[r2SCAN meta-GGA] Li1 O4 Sc1 Zn2 (Ama2): mean atomic volume = 12.0 Å^3/atom
[r2SCAN meta-GGA] Cd1 Mg2 S2 Te1 (Cmc21), +3% biaxial strain parallel to (001): mean atomic volume = 27.3 Å^3/atom
[DFT (PBEsol)] scheelite-type lutetium arsenate: mean atomic volume = 11.2 Å^3/atom [observed: LuAsO4 (I41/amd): volume = 12.53 Å³/atom (diffraction)]
[PET-OMat-S (machine-learned potential)] Al4NAs3 (Amm2), at 4 GPa: mean atomic volume = 18.8 Å^3/atom
[HSE06+D3(BJ)] S5 Te1 W2 Zr1 (P3m1): mean atomic volume = 19.0 Å^3/atom
[HISS] Hf4 Ni1 Ta5 (P4/mmm): mean atomic volume = 19.2 Å^3/atom
[r2SCAN meta-GGA] Ga3Al4P6As (R3m): mean atomic volume = 20.7 Å^3/atom
[r2SCAN meta-GGA] Be1 Se2 Te4 Zn5 (P3m1): mean atomic volume = 25.6 Å^3/atom
[r2SCAN meta-GGA] Cr1 Ga1 (Fd-3m): mean atomic volume = 14.5 Å^3/atom [observed: Cr1 Ga1 (R-3m): volume = 13.78 Å³/atom (diffraction)]
[MS-B86bl] Al1 Ge1 W1 (I4mm): mean atomic volume = 15.0 Å^3/atom
[MS1] MgTi4Co5 (P4/mmm) (remark: doubtful): mean atomic volume = 13.6 Å^3/atom
[SG4] Ga1 Si1 Sn1 Y1 (P4/mmm), +1% biaxial strain parallel to (110): mean atomic volume = 20.6 Å^3/atom
[DFT (PBEsol)] Cd3 S6 Te2 Zn5 (P3m1), -0.8% biaxial strain parallel to (0001): mean atomic volume = 23.1 Å^3/atom
[HSE06 hybrid DFT] Co7Ni5 (Pmm2) (remark: doubtful: the cell isn't fully relaxed): mean atomic volume = 11.8 Å^3/atom
[PET-OMAD-S+D3(BJ) (machine-learned potential)] C31H19N3 (Cc) (remark: doubtful: the cell isn't fully relaxed): mean atomic volume = 9.7 Å^3/atom [observed: volume = 10.31 Å³/atom (102 K, diffraction)]
[HSE06 hybrid DFT] Al6BAs7 (R3m), +2.25% biaxial strain in the (0001) plane: mean atomic volume = 22.3 Å^3/atom
[DFT (PBEsol)] BeCdSnO4 (P-42c): mean atomic volume = 13.4 Å^3/atom
[DFT (PBEsol)] Al3 Pt1 Ta1 Ti1 (P63mc): mean atomic volume = 15.3 Å^3/atom
[rVV10] VZr3S7Se (P3m1): mean atomic volume = 22.2 Å^3/atom
[SevenNet-l3i5 (machine-learned potential)] Ni7 Si1 (Fm-3m), -1.2% [111] uniaxial strain: mean atomic volume = 10.7 Å^3/atom
[MACE-MPA-0+D3(BJ) (machine-learned potential)] Hf2 Nb1 O8 Y1 (I-4m2): mean atomic volume = 13.8 Å^3/atom
[r2SCAN meta-GGA] Cu3 In2 (P-3m1): mean atomic volume = 16.7 Å^3/atom
[DFT (PBEsol)] Cd1 Pb2 S4 Sn1 (R-3m): mean atomic volume = 23.6 Å^3/atom
[r²SCAN+D3(BJ)] C3H4I2O2 (P21/c), under an applied pressure of 1.5 GPa: mean atomic volume = 14.6 Å^3/atom [observed: C3H4I2O2 (P21/c) at ambient pressure: volume = 16.35 Å³/atom (130 K, diffraction)]